r2SCAN+U run on gamma-ferric oxyhydroxide in Cmcm finished: maximum magnetic moment on an individual atom = 3.96 Bohr magnetons, magnetisation μ_0M = 0.00 T, energy of the lowest non-ferromagnetic order relative to the ferromagnetic state = -110 meV per magnetic atom; vs experiment: FeO2H (Pnma): ordered moment 4.45 μB (powder, for Fe, neutron diffraction); FeO2H (goethite, Pnma): saturation magnetisation 0.0025 T (weak moment from uncompensated spins at vacancies)
DFT (r2SCAN) run on Sr₅Cr₅O₁₄ in Cm finished: maximum magnetic moment on an individual atom = 2.24 Bohr magnetons, magnetisation μ_0M = 0.00 T, absolute spin polarisation at the Fermi level = 91 %, energy of the lowest non-ferromagnetic order relative to the ferromagnetic state = -78 meV per magnetic atom
DFT (r2SCAN) run on DyGa in Cmcm (remark: 4f moments left out) finished: maximum magnetic moment on an individual atom = 0.09 Bohr magnetons, magnetisation μ_0M = 0.06 T, absolute spin polarisation at the Fermi level = 38 %, energy of the lowest non-ferromagnetic order relative to the ferromagnetic state = 8 meV per magnetic atom; vs experiment: ordered moment 9.8 μB (for Dy, give or take 0.2, at 3 K, by neutron diffraction)
r2SCAN+U run on Ca2TaMoO6 in P21/m finished: maximum magnetic moment on an individual atom = 1.62 Bohr magnetons, magnetisation μ_0M = 0.00 T, energy of the lowest non-ferromagnetic order relative to the ferromagnetic state = -53 meV per magnetic atom
DFT (r2SCAN) run on CaCu₃Mn₂Ru₂O₁₂ in C2/m (remark: the magnetic order is undecided) finished: maximum magnetic moment on an individual atom = 2.64 Bohr magnetons, magnetisation μ_0M = 0.18 T, absolute spin polarisation at the Fermi level = 98 %, energy of the lowest non-ferromagnetic order relative to the ferromagnetic state = -1 meV per magnetic atom
r2SCAN+U run on Y3VO6 in Ia-3 (remark: the magnetic order is undecided) finished: maximum magnetic moment on an individual atom = 1.62 Bohr magnetons, magnetisation μ_0M = 0.17 T, energy of the lowest non-ferromagnetic order relative to the ferromagnetic state = 0.0 meV per magnetic atom
r2SCAN+U run on double perovskite Ca₂CoReO₆ finished: maximum magnetic moment on an individual atom = 2.57 Bohr magnetons, magnetisation μ_0M = 0.20 T, energy of the lowest non-ferromagnetic order relative to the ferromagnetic state = 31 meV per magnetic atom
DFT (r2SCAN) run on VNiSi in Pnma finished: maximum magnetic moment on an individual atom = 1.33 Bohr magnetons, magnetisation μ_0M = 0.00 T, absolute spin polarisation at the Fermi level = 0.00 %, energy of the lowest non-ferromagnetic order relative to the ferromagnetic state = -40 meV per magnetic atom
DFT (r2SCAN) run on LiPu4Ir3 in I4/mcm (remark: the magnetic order is undecided) finished: maximum magnetic moment on an individual atom = 4.69 Bohr magnetons, magnetisation μ_0M = 0.00 T, absolute spin polarisation at the Fermi level = 0.00 %, energy of the lowest non-ferromagnetic order relative to the ferromagnetic state = -2 meV per magnetic atom
r2SCAN+rVV10 run on La₃NiCl₃ in I4₁32 finished: maximum magnetic moment on an individual atom = 0.16 Bohr magnetons, magnetisation μ_0M = 0.00 T, absolute spin polarisation at the Fermi level = 0.00 %, energy of the lowest non-ferromagnetic order relative to the ferromagnetic state = -34 meV per magnetic atom
DFT (r2SCAN) run on Ba₄Cu₃Mn₂O₄S₄ in Ibam (remark: the magnetic order is undecided) finished: maximum magnetic moment on an individual atom = 3.70 Bohr magnetons, magnetisation μ_0M = 0.00 T, absolute spin polarisation at the Fermi level = 0.00 %, energy of the lowest non-ferromagnetic order relative to the ferromagnetic state = -2 meV per magnetic atom
r2SCAN+U run on Co(VO)₂(PO₄)₂ in P2₁/c finished: maximum magnetic moment on an individual atom = 2.61 Bohr magnetons, magnetisation μ_0M = 0.00 T, energy of the lowest non-ferromagnetic order relative to the ferromagnetic state = -2 meV per magnetic atom